First-principles data

| Crystal | Symmetry | Case | Theory | Remark | Result | measured |
|---|---|---|---|---|---|---|
| Co2RhTi | P4/mmm | - | r²SCAN | - | a 3.635 angstrom; lattice constant c 3.665 angstrom | - |
| MgVI4 | R-3m | Li substituting for Mg, 1 in 4 | r²SCAN+D3(BJ) | - | a 4.098 angstrom; lattice constant c 40.29 angstrom; avg. dopant–NN distance (6 neighbors) 2.918 angstrom; relative change in mean atomic volume -2.442 % | - |
| Mn6FeCo | P4/mmm | Zn substituting for Co, 1 in 4 | GGA-PBEsol | doubtful | a 4.941 angstrom; lattice constant c 3.463 angstrom; avg. dopant–NN distance (12 neighbors) 2.513 angstrom; relative change in mean atomic volume 1.083 % | - |
| Cs2AgBiBr6 | Fm-3m | Mg substituting for Bi, 1 in 4 | r²SCAN | - | a 11.21 angstrom; avg. dopant–NN distance (6 neighbors) 2.715 angstrom; relative change in mean atomic volume -3.552 % | - |
| Rh4ZrY3 | P4/mmm | Sr(Y) (14-fold site), 1/12 substitution | r²SCAN | - | a 3.353 angstrom; lattice constant c 13.92 angstrom; avg. dopant–NN distance (14 neighbors) 3.227 angstrom; relative change in mean atomic volume 0.775 % | - |
| SnAu2Sb2 | R-3m | - | r²SCAN | - | a 4.149 angstrom; lattice constant c 24.24 angstrom; calculated density 10.43 g/cc; mean nearest-neighbour distance 2.850 angstrom; shortest interatomic distance 2.846 angstrom | - |
| MgFe2O4 (magnesium ferrite) | P2/m | Sn(Fe), 1/8 substitution | GGA-PBEsol | - | a 5.202 angstrom; cell length b 3.122 angstrom; lattice constant c 5.240 angstrom; avg. dopant–NN distance (4 neighbors) 1.980 angstrom; relative change in mean atomic volume 2.602 % | - |
| Al2YbGe2 | P-3m1 | - | r²SCAN | doubtful | a 4.177 angstrom; lattice constant c 6.879 angstrom | a = 4.179, c = 7.069 Å (powder, X-ray diffraction) |
| ordered Mg0.75Cd0.25S | P-43m | Ga(Cd), 1/8 substitution | r²SCAN | - | a 5.713 angstrom; avg. dopant–NN distance (4 neighbors) 2.485 angstrom; relative change in mean atomic volume -0.069 % | - |
| Sn2IrEu | Cmcm | - | GGA-PBEsol | - | a 4.352 angstrom; cell length b 10.97 angstrom; lattice constant c 7.476 angstrom; calculated density 10.83 g/cc; mean nearest-neighbour distance 2.810 angstrom; shortest interatomic distance 2.727 angstrom | a = 4.348, b = 11.24, c = 7.512 Å (X-ray diffraction, on the paper's own axes) |
| AuRh2La5 | Fmmm | - | GGA-PBEsol | - | a 11.02 angstrom; cell length b 11.07 angstrom; lattice constant c 13.83 angstrom | - |
| Sn6InCu3Au2 | R-3 | - | r²SCAN | - | a 7.519 angstrom; lattice constant c 15.87 angstrom; calculated density 9.050 g/cc; mean nearest-neighbour distance 2.666 angstrom; shortest interatomic distance 2.608 angstrom | - |